Simulation summary

LDA predicts that YLu3O (Pm-3m, no. 221) (external pressure of 0.5 GPa) has an average volume per atom of 20.6 Å³/atom.

r²SCAN+D3(BJ)-ATM gives chalcopyrite SnMgP2 (+3.6% axial strain in the [110] direction) an average volume per atom of 25.0 Å³/atom.

r²SCAN-L predicts that ScMo5 (P4/mmm) has an average volume per atom of 16.6 Å³/atom.

PBEsol gives LuSb2O4Cl (P4/mmm) a direction-averaged hole mass m_h (harmonic mean) of 0.752 mₑ, a G_H of 48.85 GPa, an E_Hill of 123.7 GPa, a c11 of 197.8 GPa and a c12 of 113.6 GPa.

LDA predicts that V2W2SSe7 (P3m1, no. 156) has a total magnetic moment per atom of 0.13 μ_B/atom.

HSE06+D3(BJ) gives SbN9 (R-3, no. 148) (external pressure of 6 GPa) an average volume per atom of 12.0 Å³/atom.

HSE06 predicts that Al2GaYN4 (Pmm2, no. 25) (+2.4% axial strain in the [010] direction) has a calculated smallest direct gap of 3.606 eV, a strain energy per atom of 2.770 meV per atom and a uniaxial normal stress (compression negative) of 2.890 GPa.

optPBE-vdW predicts that Hg3ZnSe3Te (R3m) has a c44 of 11.52 GPa, a largest normal-mode wavenumber at the simulation cell's Brillouin-zone center of 181.2 cm⁻¹, a VRH Poisson's ratio of 0.357, an isotropic aggregate V_P of 2.866 km/s, an isotropic aggregate V_S of 1.352 km/s and a Debye temperature from elastic constants of 144.5 K.

HSE06 gives InLaSi2 (P-3m1, no. 164) an average volume per atom of 23.6 Å³/atom.

r²SCAN+D3(BJ)-ATM predicts that bismuth niobate (I4_1/a, no. 88) has an average volume per atom of 13.3 Å³/atom. As measured, BiNbO4 (P-1) has a volume of 13.55 Å³/atom (diffraction).

r²SCAN+D3(BJ)-ATM predicts that PdNaCsH2 (I4mm, no. 107) (-0.75% isotropic strain within the (001) plane) has a strain energy per atom of 0.306 meV per atom and a ⟨σ_∥⟩ (tension positive) of -0.303 GPa.

AM05 predicts that cadmium cyanamide (I-42d, no. 122) has a calculated smallest direct gap of 2.918 eV.

r2SCAN gives Zr2S (P6_3/mmc, no. 194) (remark: without LO-TO splitting) a highest phonon wavenumber at q = 0 (without LO–TO splitting) of 317 cm⁻¹.

SCAN+rVV10 predicts that CrB-type manganese monoboride has an average volume per atom of 8.2 Å³/atom. As measured, MnB (Pnma) has a volume of 8.59 Å³/atom (300 K, diffraction).

rMS-RPBEl gives Al5Ag2 (C2/m, no. 12) a calculated bandgap of 0.00 eV.

SOGGA predicts that Ti2TaMo3 (Pm) has an average volume per atom of 15.7 Å³/atom.

PET-MAD-S 1.6 (machine-learned potential) predicts that RbKGeAs2 (Ima2, no. 46) has a formation enthalpy of -0.52 eV per atom.

r2SCAN gives CsCl-type AlPd (+2.4% isotropic strain within the (001) plane) (remark: doubtful: the k-mesh, or the interpolation on it, may be too coarse; without LO-TO splitting) a highest phonon wavenumber at q = 0 (without LO–TO splitting) of 228 cm⁻¹.

PBEsol predicts that Al3AsSb2 (I-4m2, no. 119) (-3% axial strain in the [001] direction) (remark: without LO-TO splitting) has a highest phonon wavenumber at q = 0 (without LO–TO splitting) of 347 cm⁻¹.

TM gives YScTe (P4/nmm) a calculated bandgap of 0.00 eV.

HSE12 gives B11 AuTi (shear strain of +3.38% between the [110] and [001] directions) a lowest optical phonon frequency at Γ (imaginary shown as negative) of 105.8 cm⁻¹.

PBEsol gives Sc4CuC2S (P-6m2, no. 187) an average volume per atom of 15.2 Å³/atom.

MACE-MPA-0 (machine-learned potential) gives Cu3Au-type Pt3Zr (-1.5% isotropic strain within the (001) plane) (remark: without LO-TO splitting) a highest phonon wavenumber at q = 0 (without LO–TO splitting) of 196 cm⁻¹.

r²SCAN+rVV10 predicts that Zr3S4Te2 (P-3m1, no. 164) (external pressure of 1.5 GPa) (remark: without LO-TO splitting) has a highest phonon wavenumber at q = 0 (without LO–TO splitting) of 328 cm⁻¹.

PBEsol+SOC predicts that Nb3VAu4 (I4/mmm) has an average DOS within approximately ±0.4 eV of the Fermi level of 0.941 states/eV per atom, a max. atomic spin moment m_s of 1.089 μB and a maximum absolute site-resolved orbital moment m_orb of 0.010 μB.

TM predicts that MoY2O6 (I-42m, no. 121) has a formation enthalpy of -2.96 eV per atom.

rMGGAC predicts that KTl2NbSe4 (I-42m) (remark: doubtful) has an average electron effective mass of 1.10 mₑ.

WC predicts that GaPdZr (P-6m2, no. 187) has a mean Fermi velocity ⟨v_F⟩ of 4.587 10⁵ m/s.

r²SCAN-L predicts that NiHfSi2 (P4/nmm, no. 129) has an average DOS within approximately ±0.2 eV of the Fermi level of 0.597 states/eV per atom.

PBEsol predicts that La3Zn2Si (Cmmm) has an average volume per atom of 24.8 Å³/atom.

rMGGAC gives Y2CF2 (P-3m1, no. 164) a calculated bandgap of 1.58 eV.

r2SCAN gives PtV2HfS8 (C2/m, no. 12) an average volume per atom of 19.9 Å³/atom.